Simulation summary

PBE run on Mn4CoNi5 in P4/mmm, no. 123 finished: E_form = 0.00 eV/atom
rVV10 run on NbWTa2S3Te3Se2 in P3m1, -1% biaxial strain in the (0001) plane finished: atomic volume = 22.9 Å³ per atom
PBEsol run on FePd in Pm-3m, at 1.5 GPa (remark: not the ground state) finished: lattice parameter a = 2.992 Å, theoretical density = 10.06 g/cm3, mean nearest-neighbour (NN) spacing = 2.591 Å, d_min(Fe–first shell) = 2.591 Å, maximum first-shell bond length around iron = 2.591 Å, (V − V0)/V0 = -0.792 %
PBE run on Ti4W3IrSi8 in Pm, no. 6 finished: theoretical band gap = 0.00 eV
MACE-MPA-0 (machine-learned potential) run on YLuAl2O6 in P-3m1, no. 164 finished: softest optical mode frequency at q = 0 (negative if unstable) = 95.71 cm^-1
r2SCAN run on ilmenite-type silver bismuthate finished: lattice parameter a = 5.682 Å, lattice parameter c = 15.79 Å, theoretical density = 8.232 g/cm3, mean nearest-neighbour (NN) spacing = 2.163 Å, d_min(O–first shell) = 2.120 Å, maximum first-shell bond length around oxygen = 2.334 Å [measured: a = 5.641, c = 16.118 Å (neutron powder diffraction), density = 8.18 g/cm³ (ilmenite-type, 296 K, from unit cell, neutron powder diffraction)]
PBE run on CdF2, sheet, +1% biaxial strain in its plane finished: mean nearest-neighbour (NN) spacing = 2.287 Å, vertical height h between the lowest and highest atoms = 1.942 Å, d_min(Cd–first shell) = 2.287 Å, maximum first-shell bond length around cadmium = 2.287 Å
LDA run on BaTl2 in P6_3/mmc, no. 194, +0.5% (0001) biaxial strain finished: atomic volume = 32.2 Å³ per atom
r2SCAN run on Ge3TiO8 in C2/m, no. 12, using the Ge3SiO8 cell parameters finished: mean nearest-neighbour (NN) spacing = 1.849 Å, average distance from the Ti site to its 6 nearest neighbors = 1.904 Å
PBE run on MnRuCo2Pt2Ni2 in P4/mmm, -3.6% biaxial strain in the (001) plane finished: density of states within about 0.4 eV of the Fermi energy = 1.116 states/eV per atom, spin polarization P close to the Fermi level = -4.33 %, highest spin moment of any atom = 3.327 μB, strain energy = 31.80 meV per atom, avg. in-plane stress (+ = tension) = -11.90 GPa
PBEsol run on ZrTaSi2 in Pmmm, no. 47 finished: E_form = -0.43 eV/atom
PBE run on YbMn2Sb2 in P-3m1, no. 164, -1% (0001) biaxial strain finished: theoretical band gap = 0.00 eV [measured: unstrained YbMn2Sb2 (P-3m1): band gap = 0.4 eV (single crystal, thermal activation of resistance)]
PET-OMat-S (machine-learned potential) run on Zn3As2 in Ia-3, +2% biaxial strain in the (001) plane finished: atomic volume = 21.5 Å³ per atom [measured: unstrained Zn3As2 (Pn-3m): volume = 19.61 Å³/atom (diffraction)]
PBE run on BaPbZr2O6 in Pmm2 (remark: doubtful) finished: harmonic average of the effective mass of holes over crystal directions = 1.751 m0
PBE run on Ca2SnTeO6 in C2/m, no. 12, +0.5% (001) biaxial strain finished: strain energy = 0.338 meV per atom, avg. in-plane stress (+ = tension) = 0.992 GPa
LDA run on SnMgTe2 in R-3m, no. 166, under 3 GPa pressure finished: atomic volume = 27.0 Å³ per atom
r2SCAN run on Li2CSe3 in P6_3/mcm, no. 193 finished: atomic volume = 18.8 Å³ per atom
MS2 run on BaGa2B2 in I4/mmm, no. 139 finished: density of states within about 0.2 eV of the Fermi energy = 0.428 states/eV per atom
PBE+D3(BJ) run on Te3O4 in Pmmm, no. 47 finished: lattice parameter a = 5.491 Å, b lattice parameter = 6.425 Å, lattice parameter c = 8.555 Å, theoretical density = 4.917 g/cm3, mean nearest-neighbour (NN) spacing = 2.086 Å, d_min(Te–first shell) = 1.996 Å
MACE-MPA-0 (machine-learned potential) run on Ce2YScO6 in P3m1 finished: atomic volume = 14.1 Å³ per atom
PBE run on ordered NbSe1.5S0.5, two-dimensional (2D) nanosheet, under an in-plane biaxial strain of +0.75% finished: density of states within about 0.2 eV of the Fermi energy = 0.854 states/eV per atom, strain energy = 1.297 meV per atom, avg. in-plane σ2D (tension > 0) = 0.888 N/m
r2SCAN run on Mg4ZrSnO8 in P2/m, no. 10, +3% (001) biaxial strain finished: theoretical band gap = 3.94 eV
PET-OMat-S (machine-learned potential) run on Ag3Cu3Bi2 in Pmm2, no. 25 finished: compression modulus = 74 GPa
PBEsol run on Fe3Co2Ni in P4/mmm, no. 123, applied [100]–[001] shear of +5.4% finished: density of states within about 0.2 eV of the Fermi energy = 1.047 states/eV per atom, spin polarization P close to the Fermi level = -74.21 %, highest spin moment of any atom = 2.700 μB, strain energy = 13.06 meV per atom, τ = 7.036 GPa
PBE run on SnBrI, two-dimensional (2D) nanosheet finished: average in-plane Young's modulus Y2D = 14.99 N/m
MACE-MPA-0 (machine-learned potential) run on double perovskite Ba2FeMoO6 in Fm-3m finished: atomic volume = 13.8 Å³ per atom [measured: volume = 13.13 Å³/atom (diffraction)]
r2SCAN run on TaMoSe4, two-dimensional (2D) nanosheet, uniaxially strained in-plane by +1%, normal to a shortest lattice vector finished: theoretical band gap = 0.00 eV
PBEsol run on cubic perovskite lead zirconate finished: E_form = -2.48 eV/atom
LDA run on TiIn2Bi2As in P-6m2, at 1 GPa finished: density of states within about 0.2 eV of the Fermi energy = 0.587 states/eV per atom, spin polarization P close to the Fermi level = 66.29 %, highest spin moment of any atom = 0.925 μB
PBE+D3(BJ) run on ordered WS1.25Se0.75 in P3m1, no. 156, -3% (0001) biaxial strain finished: theoretical band gap = 0.52 eV
r2SCAN run on K2NaCl3 in P3m1, no. 156, P3m1 ordering, 33% unlike pairs finished: theoretical band gap = 5.63 eV
LDA run on alpha-tantalum finished: density of states within about 0.2 eV of the Fermi energy = 1.324 states/eV per atom, mean Fermi speed = 6.114 10⁵ m/s